crystal; space group; method; remark; E_f [eV per atom]; experiment
tetragonal Cu4P3Sr; P4/mmm; DFT-PBEsol; -; -0.4; -
trigonal Co2FeMnNi8; P-31m; r2SCAN-L; doubtful: it includes the strain energy of another functional's geometry; 0.0; -
tetragonal erbium phosphate; I41/amd; DFT-PBEsol; -; -3.0; formation enthalpy = -1985 kJ/mol, or -3.429 eV/atom (powder, 298 K, oxide-melt drop solution calorimetry)
trigonal Se6Sn2Zr; P-3m1; DFT (LDA); doubtful: it includes the strain energy of another functional's geometry; -0.7; -
tetragonal Al4Ge2La2Rh; I4/mmm; DFT-HSE06; doubtful: it includes the strain energy of another functional's geometry; -0.9; -
rhombohedral PbSSeZn; R3m; DFT-HSE06; -; -0.6; -
IrRhNi2Al4; R-3m; DFT-HSE06; -; -0.9; -
Cu5PdNi2; I4/mmm; DFT-r2SCAN; -; 0.0; -